Calculated properties

compound	space group	system	theory	remark	result	experiment
hexagonal Ni3GeSi(11-20) surface	P-6m2	t_film = 9.5 Å	vdW-DF	-	DOS within ~0.2 eV of E_F 0.593 states/eV per atom	-
orthorhombic SrBiAs(001) surface	Cmcm	t_film = 8.7 Å	DFT-PBEsol	doubtful: the cells may differ in a second way, such as a distortion that only some of them made, so their differences needn't come from the stated change	DOS within ~0.2 eV of E_F 0.469 states/eV per atom	-
HfPt3Pd4	Immm	-	r2SCAN+SOC	-	DOS within ~0.2 eV of E_F 0.807 states/eV per atom	-
orthorhombic Ti5C4O(001) surface	Immm	t_film = 15.2 Å	DFT-r2SCAN	-	DOS within ~0.2 eV of E_F 0.260 states/eV per atom	-
CaPdCuGa	R3m	(11-20) surface, 4.3 Å film	r2SCAN+SOC	-	DOS within ~0.2 eV of E_F 0.267 states/eV per atom	-
orthorhombic CoNi3Cu2(100) surface	Pmn21	t_film = 6.2 Å	DFT-r2SCAN	-	DOS within ~0.2 eV of E_F 0.768 states/eV per atom; spin polarization P close to the Fermi level -66.21 %; maximum site-projected spin moment 2.147 μ_B	-
hexagonal Mg2IrAl3(10-10) surface	P63/mmc	t_film = 13.6 Å	DFT-HSE06	-	DOS within ~0.2 eV of E_F 0.327 states/eV per atom	-
orthorhombic MgScGa(010) surface	Pnma	t_film = 8.7 Å	DFT-PBEsol	-	DOS within ~0.2 eV of E_F 0.833 states/eV per atom	-
cubic Ti2CoCu(110) surface	Fm-3m	t_film = 4.2 Å	vdW-DF3-opt2	-	DOS within ~0.2 eV of E_F 1.323 states/eV per atom	-
monoclinic In2AsSb(100) surface	C2/m	t_film = 13.5 Å	MS-PBEl	-	DOS within ~0.2 eV of E_F 0.557 states/eV per atom	-
monoclinic CaAg3Ga3(010) surface	P21/m	t_film = 10.9 Å	mBEEF	-	DOS within ~0.2 eV of E_F 0.401 states/eV per atom	-
tetragonal Ca5Zn4Ge(110) surface	P4/mmm	t_film = 10.1 Å	DFT-PBEsol	-	DOS within ~0.2 eV of E_F 0.768 states/eV per atom	-
tetragonal RhPt2Ni2Al5(110) surface	P4/mmm	t_film = 6.2 Å	r2SCAN+rVV10	-	DOS within ~0.2 eV of E_F 0.424 states/eV per atom	-
tetragonal Pd5Ni(110) surface	P4/mmm	t_film = 5.8 Å	DFT-r2SCAN	-	DOS within ~0.2 eV of E_F 1.157 states/eV per atom; spin polarization P close to the Fermi level -56.00 %; maximum site-projected spin moment 1.268 μ_B	-
ZrTi4Ir	C2/m	(010) surface, 9.0 Å film	DFT-HSE06	-	DOS within ~0.2 eV of E_F 0.669 states/eV per atom	-
hexagonal Nb4B2SnS(11-20) surface	P-6m2	t_film = 8.2 Å	MS-B86bl	-	DOS within ~0.2 eV of E_F 0.581 states/eV per atom	-
tetragonal Fe5Co3PtNi(110) surface	P4mm	t_film = 7.7 Å	HSEsol	-	DOS within ~0.2 eV of E_F 0.147 states/eV per atom; spin polarization P close to the Fermi level 17.49 %; maximum site-projected spin moment 3.505 μ_B	-
In4GaTe3Se2	R-3m	(11-20) surface, 8.4 Å film	HISS	-	DOS within ~0.2 eV of E_F 0.204 states/eV per atom	-
rhombohedral Ti3W4(0001) surface	R-3m	t_film = 6.3 Å	DFT (LDA)	-	DOS within ~0.2 eV of E_F 1.430 states/eV per atom	-
cubic YAuAgIn	F-43m	-	r2SCAN+rVV10	-	DOS within ~0.2 eV of E_F 0.340 states/eV per atom; avg. Fermi velocity v_F 7.846 10⁵ m/s	-
orthorhombic MgZr3Pt2PdIn2	Amm2	-	DFT-r2SCAN	-	DOS within ~0.2 eV of E_F 0.405 states/eV per atom	-
tetragonal Zr5Cu2Al	I4/mmm	-	DFT-r2SCAN	-	DOS within ~0.2 eV of E_F 0.764 states/eV per atom	-
trigonal BaLaPd2Ga2	P-3m1	-	DFT-r2SCAN	-	DOS within ~0.2 eV of E_F 0.676 states/eV per atom	-
rhombohedral Mn3N2	R-3c	-	DFT-PBEsol	-	DOS within ~0.2 eV of E_F 0.987 states/eV per atom; spin polarization P close to the Fermi level -17.44 %; maximum site-projected spin moment 1.105 μ_B	Mn3N2 (I4/mmm): ordered moment 3.4 μB (for Mn, 11 K, neutron powder diffraction)